First-principles data

Sn2GeSiO8 (P1, No. 1); SevenNet-l3i5 (machine-learned potential); E_form -1.79 eV per atom
ZrSiC2 (P3m1, No. 156), at 9 GPa; PBEsol; dilatation ΔV/V -4.802 %
bismuth telluride (Bi8Te9) (R-3m, No. 166), -2% biaxial strain in the (0001) plane; r2SCAN+D3(BJ); length of lattice vector a 4.325 Å; cell parameter along the c axis 108.3 Å; volumetric mass density 8.010 g cm⁻³; mean nearest-neighbour distance 3.075 Å; minimum first-shell coordination distance d_min of Te 3.039 Å; maximum first-shell bond length around tellurium 3.248 Å; vs observed: unstrained Bi8Te9 (R-3m): a = 4.41, c = 103 Å
VRe2Sn intermetallic (Ama2, No. 40); PBEsol; total DOS at the Fermi energy 0.847 states/eV per atom